Q: What does rSCAN give for Cs2RbF3 [I4/mmm] (biaxially strained by +1.2% in the (110) plane)?
A: The computed band gap is 5.64 eV.

Q: What does HSE06@PBE give for zincblende Si0.5Ge0.5 [F-43m] (at 1 GPa)?
A: The computed band gap is 1.04 eV.
Measurements on Si0.5Ge0.5 (alloy, amorphous) find an optical gap of 1.45 eV (film, hydrogenated a-Si,Ge:H, about 50 at.% Ge, glow discharge, Tauc plot).

Q: What does PBE give for 4H-zinc(II) sulfide [P6_3mc]?
A: The computed band gap is 2.04 eV.
Experiment gives ZnS (P63mc) a band gap of 3.85 eV (4H).

Task: estimate the LAK result for Cd4SSeTe2 [P3m1] (P3m1 ordering, 10% unlike pairs).
Answer: computed band gap 0.70 eV

Q: What does GFN1-xTB (tight binding) give for Si4C [Cm] (biaxially strained by +1% in the (0001) plane) (remark: doubtful: so small a gap may close between the k-points)?
A: The computed band gap is 0.09 eV.
Experimentally, Si0.8C0.2 (alloy, amorphous) has a band gap of 2.0 eV (film, plasma-deposited from SiH4 and C2H4).

Q: What does AM05 give for TaAl12 [Im-3]?
A: The computed band gap is 0.00 eV.

Task: estimate the GW (G0W0@PBE) result for potassium cadmium trifluoride (KCdF3) [Pm-3m] (lattice parameters set to KZnF3 values).
Answer: computed band gap 6.33 eV

Q: What does PBEsol give for VAl2Ge [P4/mmm]?
A: The computed band gap is 0.00 eV.

Q: What does SCAN give for PbSrZr2O6 [P4/mmm]?
A: The computed band gap is 3.39 eV.

Task: estimate the rSCAN result for Ag4FCl3 [P4/mmm] (biaxially strained by +1% in the (110) plane).
Answer: computed band gap 1.09 eV

Q: What does PBE give for ZrGe3O8 [Cmmm]?
A: The computed band gap is 1.76 eV.

Q: What does HSE06@PBE give for ZrSn2SiO8 [Cmm2]?
A: The computed band gap is 3.82 eV.

Q: What does PBE give for Hf2ZrNbO8 [I-42m]?
A: The computed band gap is 0.00 eV.

Q: What does PBEsol give for Mg3Zn3Al4N8 [C2]?
A: The computed band gap is 1.88 eV.

Task: estimate the LDA result for Ta3Hf2C5 [I4/mmm].
Answer: computed band gap 0.00 eV

Task: estimate the HSE06@PBE result for ilmenite sodium metaantimonate.
Answer: computed band gap 4.53 eV
As measured, it has a band gap of 3.6 eV (ilmenite).

Task: estimate the GLLB-SC result for Ga6AlInP8 [Pm].
Answer: computed band gap 2.25 eV

Q: What does LDA give for InGaAl2P3As [Amm2] (Amm2 ordering, 50% unlike pairs)?
A: The computed band gap is 0.98 eV.

Q: What does HSE06@PBE give for SnAl2HfO6 [P4/mmm] (at 6 GPa)?
A: The computed band gap is 2.72 eV.

Task: estimate the r²SCAN+rVV10 result for Ru4Ge3Sn [R3] (+2.4% biaxial strain in the (0001) plane) (remark: doubtful: so small a gap may close between the k-points).
Answer: computed band gap 0.04 eV

Task: estimate the PBE result for W2GeSi3 [Amm2] (-2.25% biaxial strain in the (001) plane, other dimensions held).
Answer: computed band gap 0.00 eV

Q: What does PBE give for HfZrWMo3 [R3m] (biaxially strained by +3% in the (0001) plane)?
A: The computed band gap is 0.00 eV.

Q: What does PBEsol give for ScAl3O6 [P-3m1] (biaxially strained by -1% in the (0001) plane)?
A: The computed band gap is 4.05 eV.

Task: estimate the HSE06@PBE result for GeSiO4 [Cc] (-1% biaxial strain in the (100) plane).
Answer: computed band gap 6.64 eV

Task: estimate the vdW-DF-cx result for NaLiP2F12 [R-3m].
Answer: computed band gap 7.28 eV

Task: estimate the PBE result for Ni5AuZn6 [Pmmm] (+3% biaxial strain in the (100) plane).
Answer: computed band gap 0.00 eV

Task: estimate the PBEsol result for InAlPSb [Pmm2] (ε = -3% along [001], all other strain components zero).
Answer: computed band gap 0.38 eV

Q: What does HSE06 give for M'-type yttrium orthotantalate (input structure: Pc, No. 7)?
A: The computed band gap is 5.60 eV.
Measurements on it find a band gap of 5.1 eV (powder, absorption edge and luminescence excitation).

Task: estimate the PBE result for rubidium chloride (RbCl) [P6_3/mmc].
Answer: computed band gap 4.52 eV
In experiments on RbCl (Fm-3m), the band gap is 8.3 eV.

Q: What does PBEsol give for AgIn2 [R3m]?
A: The computed band gap is 0.00 eV.
Experiment gives AgIn2 (C16, I4/mcm) a band gap of 0 eV (a metal, no gap).

Q: What does r²SCAN+D3(BJ) give for ordered MoSe1.25S0.75 [Cm]?
A: The computed band gap is 0.99 eV.

Q: What does GFN1-xTB (tight binding) give for W3MoS2Se6 [Pm]?
A: The computed band gap is 1.32 eV.